First-principles data

Q: What does r²SCAN give for a pair made of a silicon substitutional on hafnium and a tantalum substitutional on hafnium in monoclinic HfO<sub>2</sub> (P2<sub>1</sub>/c, No. 14) (remark: some electrons of Si_Hf–Ta_Hf(-2) may be the host's own; some electrons of Si_Hf–Ta_Hf(-3) may be the host's own)?
A: The (2−/3−) triple acceptor level above the valence band is 4.66 eV.

Task: estimate the HSE06 result for LuO<sub>2</sub>H<sub>2</sub>Cl (P2<sub>1</sub>/m, No. 11).
Answer: computed E<sub>g</sub> (monolayer) 5.73 eV

Q: What does HSE06 give for a pair made of a gallium substitutional on cadmium and a phosphorus substitutional on tellurium in cadmium telluride CdTe (remark: shallow levels aren't counted)?
A: The sole stable charge state q is 0 e.

Q: What does r2SCAN+U give for the (001) surface plane of silver magnesium nickel fluoride AgMgNiF<sub>6</sub> (C2/c, No. 15) (top layer half a layer of Ag, then 3 F, from the bulk band edges)?
A: The ionization energy is 7.36 eV.

Q: What does r²SCAN give for a pair made of a gallium substitutional on silicon and a phosphorus substitutional on germanium in zinc-blende Si<sub>0.5</sub>Ge<sub>0.5</sub> (F-43m, No. 216) (an ordered alloy)?
A: The lowest total energy found for defects 4.6 Å apart minus that of the nearest pair in the 0 charge state is 0.44 eV.

Q: What does r²SCAN give for the (001) surface of high-pressure clinoenstatite (MgSiO3) (C2/c) (ending in O over 2 O)?
A: The surface energy γ is 1.61 J m-2.

Task: estimate the DD-RSH-CAM result for a phosphorus substitutional on nitrogen in alpha-Si<sub>3</sub>N<sub>4</sub> (P31c, No. 159) (site 6c at 0.0 0.69 0.04) (remark: further charges may be stable).
Answer: (4+/3+) transition level above the valence band 0.21 eV, (4+/3+) transition level below the conduction band 7.08 eV, (3+/2+) triple donor level above the valence band 0.27 eV, (3+/2+) triple donor level below the conduction band 7.02 eV, (2+/+) double donor level above the valence band 1.20 eV and (2+/+) double donor level below the conduction band 6.10 eV

Task: estimate the HSE06 result for a pair made of an arsenic substitutional on nitrogen and a boron substitutional on gallium in gallium nitride GaN.
Answer: binding energy of the complex (positive if bound) for As<sub>N</sub><sup>+</sup> + B<sub>Ga</sub><sup>+</sup> ⇌ (As<sub>N</sub>-B<sub>Ga</sub>)<sup>2+</sup> 1.63 eV, binding energy of the complex (positive if bound) for As<sub>N</sub><sup>+</sup> + B<sub>Ga</sub><sup>0</sup> ⇌ (As<sub>N</sub>-B<sub>Ga</sub>)<sup>+</sup> 1.19 eV and binding energy of the complex (positive if bound) for As<sub>N</sub><sup>0</sup> + B<sub>Ga</sub><sup>0</sup> ⇌ (As<sub>N</sub>-B<sub>Ga</sub>)<sup>0</sup> 0.96 eV

Task: estimate the r2SCAN+rVV10 result for the hafnium telluride HfTe<sub>5</sub> (Cmcm, No. 63).
Answer: computed band gap 0.00 eV
In experiments on it, the band gap is 0.02 eV (single crystal, Arrhenius fit of resistance).

Task: estimate the r²SCAN result for the (0001) surface plane of scandium iridium zinc germanide Sc<sub>3</sub>IrZn<sub>3</sub>Ge<sub>2</sub> (P-62m, No. 189) (top layer Sc<sub>3</sub>Ir, then Zn<sub>3</sub>Ge<sub>2</sub> and, on the other side, top layer Zn<sub>3</sub>Ge<sub>2</sub>, then Sc<sub>3</sub>Ir).
Answer: averaged surface energy E<sub>surf</sub> 1.88 J m-2 and isotropic part of the mean tensile surface stress 0.6 N/m

Q: What does DD-RSH-CAM give for a chromium substitutional on lithium in rock-salt LiH?
A: The (2+/0) transition level above the valence band is 3.02 eV and the (2+/0) transition level below the conduction band is 2.07 eV.

Task: estimate the RPA+ on r2SCAN's orbitals result for gold diffusing interstitially in gallium phosphide GaP (1+ charge state).
Answer: ΔE<sub>m</sub> for three-dimensional migration 0.45 eV

Task: estimate the r2SCAN+rVV10 with HSE06 band edges result for Cu on Y's site in BaYCuSe3 (Cmcm).
Answer: unpaired electron count at charge 0 0.00, unpaired electron count at charge -1 1 and unpaired electron count at charge -2 0.00

Q: What does r2SCAN+U give for the (110) surface of MnGa2F6 (C2/c) (ending in F over Ga and F and, on the other side, ending in MnF over 2 F)?
A: The averaged surface energy E<sub>surf</sub> is 0.51 J m-2, the occupied surface-state level above the bulk VBM is 0.42 eV, the depth of empty surface states below the conduction band minimum is 0.17 eV and the isotropic part of the mean tensile surface stress is 0.4 N/m.

Q: What does r²SCAN give for a substitutionally disordered alloy of Ti<sub>3</sub>Si<sub>0.214</sub>Ge<sub>0.786</sub>C<sub>2</sub> (P6<sub>3</sub>/mmc, No. 194)?
A: The average titanium–silicon nearest-neighbour (NN) separation is 2.73 Å, the average titanium–germanium nearest-neighbour (NN) separation is 2.74 Å, the average first-neighbour Si–Si interatomic distance is 3.03 Å, the average silicon–germanium nearest-neighbour (NN) separation is 3.07 Å and the average first-neighbour Ge–Ge interatomic distance is 3.10 Å.

Task: estimate the r²SCAN result for the (010) surface plane of Cu<sub>3</sub>CoP<sub>4</sub>O<sub>16</sub> (Pm, No. 6) (top layer 1.5 O (out of 2 O), then CuCoP<sub>2</sub>O<sub>4</sub> and, on the other side, top layer 0.5 O (out of 2 O), then 2 O, Cu<sub>2</sub>P<sub>2</sub>O<sub>4</sub>, 2 O, 2 O and CuCoP<sub>2</sub>O<sub>4</sub>).
Answer: averaged surface energy E<sub>surf</sub> 0.50 J m-2 and isotropic part of the mean tensile surface stress 0.9 N/m

Task: estimate the r2SCAN+rVV10 result for the (210) surface plane of sodium praseodymium telluride NaPrTe<sub>2</sub> (Fd-3m, No. 227) (top layer NaPrTe<sub>2</sub>, then NaPrTe<sub>2</sub>, from the bulk band edges) (remark: 4f levels left out).
Answer: ionization energy 5.03 eV

Task: estimate the r²SCAN result for a neutral fluorine-site vacancy in PbCl2-type BaF<sub>2</sub> (site 4c at 0.47 0.25 0.83, F-rich).
Answer: formation energy 6.62 eV

Task: estimate the r2SCAN+U result for the (01-12) surface of SrNi2(AsO4)2 (R-3) (ending in O over Ni, from the bulk band edges).
Answer: electron affinity (EA) 3.47 eV

Task: estimate the r²SCAN result for the strontium iron ruthenium oxide Sr<sub>4</sub>Fe<sub>3</sub>RuO<sub>12</sub> (P4/mmm, No. 123).
Answer: volume 11.6 Å³ per atom

Task: estimate the r2SCAN with HSE06 band edges result for the oxygen self-interstitial in stillwellite-type BaBPO<sub>5</sub> (in the growth that favours it most).
Answer: formation energy for E<sub>F</sub> in the middle of the band gap 1.06 eV

Q: What does r²SCAN give for the (21-2) surface of Nb3S5 (P1) (ending in 2 Nb (out of 5 Nb) over 5 S and, on the other side, ending in 3 Nb (out of 5 Nb) over NbS5)?
A: The averaged surface energy E<sub>surf</sub> is 1.33 J m-2 and the isotropic part of the mean tensile surface stress is 0.9 N/m.

Task: estimate the r2SCAN with HSE06 band edges result for Sm vacancy in Sm2CoScO6 (P21/c) (in the growth that favours it most).
Answer: formation energy E<sub>f</sub> of the defect with charge +1 for a Fermi level at the top of the valence band 6.42 eV and formation energy E<sub>f</sub> of the defect with charge -3 for a Fermi level at the top of the valence band 8.52 eV

Q: What does r²SCAN give for the (14-50) surface plane of lanthanum yttrium oxide La<sub>3</sub>YO<sub>6</sub> (R-3, No. 148) (top layer O, then LaO)?
A: The surface energy γ is 1.20 J m-2.

Q: What does r2SCAN+rVV10 give for the (111) surface plane of rubidium tin chloride Rb<sub>2</sub>SnCl<sub>6</sub> (Fm-3m, No. 225) (top layer RbCl<sub>3</sub>, then Sn)?
A: The surface energy γ is 0.16 J m-2.

Q: What does r2SCAN+rVV10 with HSE06 band edges give for a sulfur-on-tellurium antisite defect in SnCdCu<sub>2</sub>Te<sub>2</sub>S<sub>2</sub> (Fmm2, No. 42) (in the growth that favours it most)?
A: The formation energy E<sub>f</sub> of the defect with charge 0 for a Fermi level at the top of the valence band is -0.02 eV, the formation energy E<sub>f</sub> of the defect with charge -1 for a Fermi level at the top of the valence band is 1.02 eV and the formation energy E<sub>f</sub> of the defect with charge -2 for a Fermi level at the top of the valence band is 2.10 eV.

Task: estimate the r2SCAN with HSE06 band edges result for an indium substitutional on cadmium in CdCu<sub>2</sub>SiSeS<sub>3</sub> (Cm, No. 8).
Answer: unpaired electron count at charge +1 0.00, unpaired electron count at charge 0 1 and unpaired electron count at charge -1 0.00

Q: What does r2SCAN with HSE06 band edges give for a chlorine substitutional on oxygen in zirconium titanium oxide Zr<sub>5</sub>Ti<sub>7</sub>O<sub>24</sub> (Pc, No. 7) (site 2a at 0.28 0.18 0.07, in the growth that favours it most) (remark: further charges may be stable)?
A: The formation energy E<sub>f</sub> of the defect with charge +1 for a Fermi level at the top of the valence band is -1.41 eV.

Q: What does r2SCAN with HSE06 band edges give for an oxygen-site vacancy in calcite-type InBO<sub>3</sub> (in the growth that favours it most)?
A: The formation energy E<sub>f</sub> of the defect with charge +2 for a Fermi level at the top of the valence band is -3.12 eV, the formation energy E<sub>f</sub> of the defect with charge +1 for a Fermi level at the top of the valence band is -0.18 eV, the formation energy E<sub>f</sub> of the defect with charge 0 for a Fermi level at the top of the valence band is 2.41 eV, the formation energy E<sub>f</sub> of the defect with charge -1 for a Fermi level at the top of the valence band is 7.36 eV and the formation energy E<sub>f</sub> of the defect with charge -2 for a Fermi level at the top of the valence band is 12.63 eV.

Q: What does r2SCAN+rVV10 with HSE06 band edges give for C on As's site in orthorhombic SiAs2 (Pbam) (site 4h at 0.05 0.89 0.5, in the growth that favours it most)?
A: The formation energy for E<sub>F</sub> in the middle of the band gap is 1.81 eV.

Task: estimate the r2SCAN+rVV10 with HSE06 band edges result for interstitial H in Ag2Al2TeSe3 (C2) (in the growth that favours it most).
Answer: formation energy for E<sub>F</sub> in the middle of the band gap 1.82 eV

Task: estimate the HSE06 result for the (001) surface of NiFeO(PO4) (Pnma) (ending in 2 O over Fe, from the bulk band edges).
Answer: ionization energy 7.68 eV